Computed values

[B3LYP] rhombohedral Ba3V2O8 (barium orthovanadate) (No. 166) (remark: without LO-TO splitting): highest phonon wavenumber at q = 0 (without LO–TO splitting) = 878 cm^-1
[rev-vdW-DF2] rock-salt lithium fluoride (remark: without LO-TO splitting): highest phonon wavenumber at q = 0 (without LO–TO splitting) = 297 cm^-1 [experiment: highest zone-centre phonon = 305.2 cm⁻¹]
[vdW-DF3-opt2] rock-salt SrS (Fm-3m) (remark: without LO-TO splitting): highest phonon wavenumber at q = 0 (without LO–TO splitting) = 189 cm^-1 [experiment: zone-centre TO phonon = 185 cm⁻¹]
[optB86b-vdW] sulvanite (Cu3S4V) (remark: without LO-TO splitting): highest phonon wavenumber at q = 0 (without LO–TO splitting) = 436 cm^-1